DFT results

Within PBEsol, Zr3SiC [Pm-3m] is found to have a density of states within about 0.2 eV of the Fermi level of 0.764 states/eV per atom, a shear modulus (Hill average) of 32.85 GPa, a Young's modulus (Hill average) of 91.91 GPa, an elastic constant C11 of 220.7 GPa, an elastic constant C12 of 116.5 GPa and an elastic constant C44 of 23.93 GPa.
cubic Ag1 Au1 Cu1 Zn1 [F-43m] was studied in MS2, where its formation energy equals -0.10 eV per atom.
Within DD-RSH-CAM, trigonal ordered Zn0.5Cd0.5Se [P3m1] (4 + 4 superlattice) is found to have a calculated band gap of 2.12 eV. In experiments on Zn0.5Cd0.5Se (alloy, F-43m), the band gap is 2.1 eV (experimental value quoted from Adachi's 2009 compilation).
hexagonal As1 Ca1 In1 O1 [P63mc] was studied in PBEsol, where its lowest optical phonon at the zone centre (negative if imaginary) equals 48.18 cm⁻¹.
L12 NbRu3 [Pm-3m] was studied in HSE06, where its density of states within about 0.2 eV of the Fermi level equals 0.871 states/eV per atom and its mean Fermi velocity equals 6.099 10⁵ m/s.
monoclinic As1 Cd2 Sb3 Sn2 [C2] (+3% uniaxial strain along [100]) was studied in SevenNet-l3i5 (machine-learned potential), where its volume equals 34.8 Å³ per atom.
Sr2CaMg3 [P4/mmm] was studied in r2SCAN, where its resistivity at 300 K equals 16.5 μΩ cm.
CaSr2Sb2 [P-3m1] was studied in vdW-DF3-opt1 (remark: without LO-TO splitting), where its highest zone-center phonon frequency equals 146 cm⁻¹.
Within rVV10, rhombohedral Bi2 Se2 Sn1 Te2 [R3m] (remark: without LO-TO splitting) is found to have a highest zone-center phonon frequency of 155 cm⁻¹.
Within SevenNet-0+D3(BJ) (machine-learned potential), cubic Ge1 O8 Sr6 [Fm-3m] is found to have a volume of 16.7 Å³ per atom.
hexagonal Ag1 Ga1 Sc1 [P-6m2] was studied in r2SCAN, where its volume equals 18.4 Å³ per atom.
Within PET-OMat-S (machine-learned potential), orthorhombic Ag1 Ba6 Pt1 [Amm2] (remark: without LO-TO splitting) is found to have a highest zone-center phonon frequency of 90 cm⁻¹.